Calculated properties

formula & space group & system & functional & remark & ω$_{max}$(Γ) [cm^-1] & measured \\
\hline
GaLiO$_{2}$ & No. 194 & - & GGA-PBE & without LO-TO splitting & 925 & - \\
t-O$_{2}$Zr & - & uniaxially strained by +2% along [110] & GGA-PBEsol & without LO-TO splitting & 636 & unstrained O2Zr (tetragonal, P42/nmc): highest zone-centre phonon = 648 cm⁻¹ (powder, Raman spectroscopy) \\
ordered Ge$_{0.25}$Si$_{0.75}$ & No. 160 & (0001)-plane biaxial strain: +1.5%, cell clamped out of plane & GFN1-xTB (tight binding) & without LO-TO splitting & 413 & Ge0.25Si0.75 (diamond-type random alloy, Fd-3m): highest zone-centre phonon = 502 cm⁻¹ (film, 300 K, Raman scattering) \\
1T-HfS$_{2}$ & No. 164 & uniaxially strained by +2% along [1-100] & PBE+D3(BJ) & without LO-TO splitting & 327 & unstrained HfS2 (P-3m1): highest zone-centre phonon = 336 cm⁻¹ (single crystal, Raman scattering) \\
FeN$_{2}$Ta & No. 187 & - & PET-OMat-S (machine-learned potential) & without LO-TO splitting & 600 & - \\
wurtzite InP & P63mc & +1.5% uniaxial strain along [0001] & GFN1-xTB (tight binding) & without LO-TO splitting & 333 & unstrained InP (zincblende, F-43m): highest zone-centre phonon = 308.2 cm⁻¹ (4.2 K, quoted from earlier work) \\
Cu2WS4 & - & sheet & r²SCAN & without LO-TO splitting & 459 & - \\
BiCsO$_{2}$ & No. 15 & - & PET-OMAD-S (machine-learned potential) & without LO-TO splitting & 532 & - \\
Br$_{5}$IK$_{2}$PbSn & No. 47 & - & MACE-MPA-0 (machine-learned potential) & without LO-TO splitting & 174 & - \\
CaSrZr2O6 & Cmmm & - & SevenNet-0+D3(BJ) (machine-learned potential) & without LO-TO splitting & 762 & - \\
ordered AlSe$_{0.5}$S$_{0.5}$ & No. 187 & cell parameters taken from Ga$_{2}$SeS & PBE+D3(BJ) & without LO-TO splitting & 478 & - \\
alpha-Zr & - & +3.38% shear, axes [0001] and [1-100] & GGA-PBE & without LO-TO splitting & 151 & - \\
hcp Li & - & uniaxially strained by +1% along [11-20] & optB88-vdW & without LO-TO splitting & 318 & - \\
Sn$_{4}$TiW & No. 43 & - & PET-MAD-S 1.6 (machine-learned potential) & without LO-TO splitting & 264 & - \\
TaW$_{2}$ & No. 69 & - & SevenNet-0 (machine-learned potential) & without LO-TO splitting & 162 & - \\
H$_{2}$Hf & No. 225 & cell parameters taken from TiH$_{2}$ & PET-OMat-S (machine-learned potential) & without LO-TO splitting & 1537 & - \\
FeMnNaO$_{4}$ & No. 74 & - & PET-OMat-S (machine-learned potential) & not the ground state; without LO-TO splitting & 625 & - \\
ordered Zr$_{0.5}$Ti$_{0.5}$Se$_{2}$ & - & nanosheet, under an in-plane biaxial strain of -1.6% & PET-OMat-S (machine-learned potential) & without LO-TO splitting & 286 & - \\
antiperovskite Ca$_{3}$OPb & No. 221 & external pressure of 2 GPa & GGA-PBE & without LO-TO splitting & 285 & - \\
GeO$_{4}$Zr & No. 125 & - & SevenNet-0 (machine-learned potential) & without LO-TO splitting & 758 & GeO4Zr (I41/a): highest zone-centre phonon = 802 cm⁻¹ (powder, Raman spectroscopy) \\
stannite-type Cu$_{2}$Se$_{4}$SnZn & - & external pressure of 4 GPa & GGA-PBEsol & without LO-TO splitting & 245 & Cu2Se4SnZn (I-4) at ambient pressure: highest zone-centre phonon = 236 cm⁻¹ (powder, Raman) \\
NaMgP & P63mc & +2.25% biaxial strain in the (0001) plane, other dimensions held & DFT-LDA & without LO-TO splitting & 342 & - \\
SSeW & - & nanosheet, under an in-plane biaxial strain of -0.8% & GFN1-xTB (tight binding) & without LO-TO splitting & 426 & - \\
CdHg$_{2}$Se$_{3}$ & No. 44 & - & Stillinger-Weber (force field) & without LO-TO splitting & 240 & - \\
tetrataenite (FeNi) & - & - & GGA-PBEsol & without LO-TO splitting & 301 & - \\
GeTi & No. 216 & external pressure of 4 GPa & GGA-PBEsol & without LO-TO splitting & 273 & - \\
AgPt$_{2}$Zn & No. 123 & - & PET-OMat-S (machine-learned potential) & without LO-TO splitting & 206 & - \\
ordered Cd$_{1.5}$Mg$_{0.5}$CoO$_{3}$ & No. 157 & - & PET-OMat-S (machine-learned potential) & not the ground state; without LO-TO splitting & 527 & - \\
C$_{2}$CoN$_{2}$S$_{2}$ & - & nanosheet & MACE-MPA-0 (machine-learned potential) & without LO-TO splitting & 2098 & - \\
RuSi & No. 198 & cell parameters taken from CoSi & SevenNet-0 (machine-learned potential) & without LO-TO splitting & 515 & - \\
AlAs$_{3}$Ga$_{2}$N$_{6}$ & No. 8 & - & SevenNet-l3i5+D3(BJ) (machine-learned potential) & without LO-TO splitting & 824 & - \\
CSi$_{2}$Sn & No. 25 & - & GGA-PBE & without LO-TO splitting & 724 & - \\